[DFT (r2SCAN)] Hf3WAl8 (space group Cm, No. 8): density of states within about 0.4 eV of the Fermi energy = 0.447 states/eV per atom
[PET-MAD-S 1.6 (machine-learned potential)] AgZnGa (space group I4mm, No. 107), Al(Zn) defect, 1 of 9 replaced: substitution energy E_sub = 0.09 eV
[DFT-LDA] ZrAgAl (11-20) surface (space group P-6m2, No. 187), 11.2 Å thick film: density of states within about 0.2 eV of the Fermi energy = 0.925 states/eV per atom
[MS-B86bl] PdNiGe (space group P4/nmm, No. 129), Sb(Pd) defect, 1 of 8 replaced: density of states within about 0.4 eV of the Fermi energy = 0.396 states/eV per atom
[r2SCAN+D3(BJ)-ATM] Cd4Hg3S6Se (space group R3m), neutral Cd vacancy (site 2 of 4), 42-atom cell, from the pure elements: formation enthalpy = 4.40 eV
[hybrid DFT (HSE06)] Sc4Hf4Bi3As (space group I4mm, No. 107): calculated E_gap = 0.00 eV
[DFT (r2SCAN)] Fr2ZnF5 (space group P4/mmm, No. 123): density of states within about 0.4 eV of the Fermi energy = 0.591 states/eV per atom
[MS-B86bl] Sn2OFBr (space group Cmme, No. 67): calculated E_gap = 1.80 eV
[HISS] Sc5Co4Cu (1 1 0) surface (space group P4/mmm, No. 123), 4.3 Å thick film: calculated E_gap = 0.00 eV
[DFT (PBEsol)] Cr3B4 (space group Immm): volume = 7.8 Å^3/atom; vs expt.: volume = 8.20 Å³/atom (diffraction)
[r2SCAN+SOC] BaSbAs2 (space group C2/m): density of states within about 0.4 eV of the Fermi energy = 0.092 states/eV per atom
[DFT (r2SCAN)] BaYZn2Ge2 (space group P-3m1): a-axis length = 4.254 Å, c = 9.042 Å, volumetric mass density = 5.886 g/cm3, ⟨dNN⟩ = 2.747 Å, minimum interatomic distance = 2.456 Å
[DFT-LDA] Zr2PdSi2 (space group Immm, No. 71) (remark: doubtful: it includes the strain energy of another functional's geometry): formation energy per atom = -1.01 eV/atom
[DFT (r2SCAN)] AlSb (space group F-43m), Pb substituting for Al, 1 in 27 (remark: doubtful): total spin moment per cell = 0.250 μB, maximum local spin moment = 0.020 μB
[DFT (r2SCAN)] NbSi2C3 (0 1 0) surface (space group Imm2, No. 44), 9.7 Å thick film: surface energy γ = 1.88 J/m^2
[DFT (r2SCAN)] Sr2Au2PAs (11-20) surface (space group P-6m2, No. 187), 4.4 Å thick film: CBM depth below vacuum = 2.77 eV
[GAM] Rb2NaScBr6 (space group I4/m, No. 87), Br(i)^0 defect, 30-atom supercell: calculated maximum gap around the Fermi energy = 2.069 eV, calculated HOMO-LUMO energy gap ΔEHL = 0.496 eV
[HSE06+D3] LiCN4H2O (space group P-1, No. 2), atomically thin sheet, 2 monolayers: calculated E_gap = 5.59 eV
[r2SCAN+SOC] HfZr4Ti2N7 (space group R3m), C substituting for N (site 2 of 7), 4.76% C: density of states within about 0.4 eV of the Fermi energy = 0.348 states/eV per atom
[OFR2] Ni11AsSi4 (space group P4/mmm, No. 123), intermediate pair configuration: density of states within about 0.4 eV of the Fermi energy = 0.671 states/eV per atom
[SevenNet-l3i5 (machine-learned potential)] TaWS2Se2 (space group P3m1, No. 156), Mo(W) defect, 1 of 4 replaced (remark: doubtful: it includes the strain energy of another functional's geometry): substitution energy E_sub = -0.23 eV
[DFT-LDA] SrRhAs (11-20) surface (space group P6_3/mmc, No. 194), 4.2 Å thick film: density of states within about 0.2 eV of the Fermi energy = 0.928 states/eV per atom
[DFT-LDA] Hg2Zn3Te5 (1 0 0) surface (space group I-4m2, No. 119), 6.6 Å thick film: ionization energy = 5.07 eV
[DFT (PBEsol)] Hf4C3N (space group P4/mmm, No. 123): density of states within about 0.2 eV of the Fermi energy = 0.185 states/eV per atom, isotropic shear modulus μ (Hill approximation) = 201.2 GPa, aggregate Young's modulus Y (VRH) = 479.0 GPa, elastic tensor component C11 = 516.6 GPa, elastic tensor component C12 = 148.8 GPa, elastic tensor component C13 = 110.1 GPa
[hybrid DFT (HSE06)] TaNbC2 (space group P31m), neutral Nb vacancy (3-fold site), 36-atom cell: density of states within about 0.4 eV of the Fermi energy = 0.266 states/eV per atom
[DFT (PBEsol)] Y2PdCuAl4 (space group Amm2): formation energy per atom = -0.66 eV/atom
[DFT (PBEsol)] Ca2PtO4 (1 0 0) surface (space group Pbam, No. 55), 5.7 Å thick film: ionization energy = 3.92 eV
[SG4] Cd6HgS3Te4 (space group R3m), neutral S vacancy (site 3 of 3), 42-atom cell, from the pure elements (remark: doubtful: it includes the strain energy of another functional's geometry): formation enthalpy = 2.52 eV
[DFT (r2SCAN)] Rh3Ga (1 0 0) surface (space group Pmmn, No. 59), 6.6 Å thick film: density of states within about 0.2 eV of the Fermi energy = 1.125 states/eV per atom
[SevenNet-0 (machine-learned potential)] Pt2Ni3Al5 (space group P4/mmm): formation energy per atom = -0.79 eV/atom
[r2SCAN+SOC] Ti2SnN (space group P6_3/mmc, No. 194), Vac(N)^0 defect, 32-atom cell, μi = μi(pure element): formation enthalpy = 4.11 eV
[rVV10] As2Te3 (space group C2/m) (remark: doubtful: the gap is so narrow that the bands may be crossed or inverted): calculated E_gap = 0.09 eV; vs expt.: As2Te3 (monoclinic, C2/m): band gap = 1.0 eV (0 K)